Calculated properties

| Crystal | Symmetry | System | Theory | Average volume per atom [Å³ per atom] | experiment |
|---|---|---|---|---|---|
| Hf3Sn3N8 | R-3m, No. 166 | -1% biaxial strain in the (11-20) plane | DFT (PBEsol) | 13.0 | - |
| CsCl-type AlIr | - | - | DFT (PBEsol) | 13.4 | - |
| MoReS4 | P-6m2 | at 1 GPa | PBE+D3(BJ) | 16.6 | - |
| TiO2-II | Pbcn | +1.5% biaxial strain in the (100) plane | DFT (PBE) | 10.7 | unstrained TiO2 (P42/mnm): volume = 10.40 Å³/atom (diffraction) |
| VWO5 | I4mm | - | DFT (PBEsol) | 16.5 | - |
| GaB3N4 | Imm2, No. 44 | at 3 GPa | GFN1-xTB (tight binding) | 10.1 | - |
| GeSb2Se2Te2 | Imm2, No. 44 | - | PET-OMat-S (machine-learned potential) | 30.5 | - |
| Cd4Zn2S3Se3 | P3m1, No. 156 | -0.75% biaxial strain in the (0001) plane | Stillinger-Weber (force field) | 24.3 | - |